La3CrO6 (Cmc21) was studied in r2SCAN, where its net magnetic moment μ equals 0.30 μB/atom. Within PBE+U, Tl₄MnF₇ (I4̄m2) is found to have a net magnetic moment μ of 0.00 μB/atom. Cs2RuCl6 (Fm-3m) was studied in BLYP, where its net magnetic moment μ equals 0.22 μB/atom. Within PBEsol, CaRuO₂Te (P4/mmm) (remark: doubtful) is found to have a net magnetic moment μ of 0.00 μB/atom. Within PBEsol, Co₂AgCu (P2/m) (+1.5% isotropic strain within the (001) plane) is found to have a net magnetic moment μ of 0.83 μB/atom. Within PBE, Mo₆NiSe₈ (R3̄) is found to have a net magnetic moment μ of 0.03 μB/atom. SnSiCrO₆ (R3) was studied in rev-vdW-DF2, where its net magnetic moment μ equals 0.22 μB/atom. NbZrTi2O8 (I-4m2) was studied in r2SCAN, where its net magnetic moment μ equals 0.08 μB/atom. Within r2SCAN+rVV10, EuPbSeTe (R3m) (+1.5% isotropic strain within the (0001) plane) is found to have a net magnetic moment μ of 1.75 μB/atom. Within PBE+U, CuVOSe (Pmm2) is found to have a net magnetic moment μ of 0.50 μB/atom. Within PBE+U, Li4Cr3Ni3O12 (F222) is found to have a net magnetic moment μ of 0.46 μB/atom. Within r2SCAN, CaCdCo₅Zn₅ (P3m1) is found to have a net magnetic moment μ of 0.63 μB/atom. CoNiO₂ (P2/m) (-2% isotropic strain within the (010) plane) was studied in PBE, where its net magnetic moment μ equals 0.00 μB/atom. LaCoPS (P4/nmm) was studied in PBEsol, where its net magnetic moment μ equals 0.09 μB/atom. Within PBEsol, MnCoNi (P3m1) (+1.5% isotropic strain within the (0001) plane) (remark: doubtful) is found to have a net magnetic moment μ of 0.40 μB/atom. Experiment gives unstrained LiCuVO4 (Imma) a saturation moment per atom of 0.1643 μB (single crystal, in a saturating field, along c, 1.3 K, pulsed-field magnetisation). LiCuVO4 (Imma) (-4.5% biaxial strain in the (010) plane) was studied in PBE, where its net magnetic moment μ equals 0.14 μB/atom. Within PBEsol, Pr3InN (Pm-3m) (+1.6% biaxial strain in the (001) plane) is found to have a net magnetic moment μ of 1.38 μB/atom. Within PBEsol, Sr2ZrRuO6 (I4/m) (at 4.5 GPa) is found to have a net magnetic moment μ of 0.20 μB/atom. IrNi₂Cu (Cmcm) was studied in PBE (remark: doubtful), where its net magnetic moment μ equals 0.15 μB/atom. Na5FeGe2O8 (C2) was studied in PBE+U, where its net magnetic moment μ equals 0.31 μB/atom. Within optB86b-vdW, IrRhCo₂ (Cm) (+2% strain along the [010] axis, no transverse cell relaxation) is found to have a net magnetic moment μ of 0.62 μB/atom. Within PBE+U, V₂ReO₆ (P4₂/mnm) is found to have a net magnetic moment μ of 0.56 μB/atom. Within PBEsol, Fe2PtNi (P4mm) (+3% uniaxial strain along [001]) is found to have a net magnetic moment μ of 1.59 μB/atom. Within PBE, Ca₂MnFeSi₂ (P4̄m2) ([001], [100] shear strain component = +6.75%) is found to have a net magnetic moment μ of 0.54 μB/atom.